Volume, by material and method

C19H21NO3 (P1): calculated: r²SCAN+rVV10 8.57 Å³/atom | lab: 8.97 Å³/atom (100 K, diffraction)
crawfordite (Na3Sr(CO3)(PO4)): calculated: DFT (r2SCAN) 12.68 Å³/atom | lab: 12.51 Å³/atom (diffraction)
C14H6Ag2N2NiO10 (P-1): calculated: r²SCAN+rVV10 10.43 Å³/atom | lab: 11.12 Å³/atom (298 K, diffraction)
K3Ta3O6(BO3)2 (P-62m): calculated: DFT (PBE) 13.45 Å³/atom; hybrid DFT (HSE06) 13.08 Å³/atom; DFT (r2SCAN) 13.1 Å³/atom | lab: 13.02 Å³/atom (diffraction)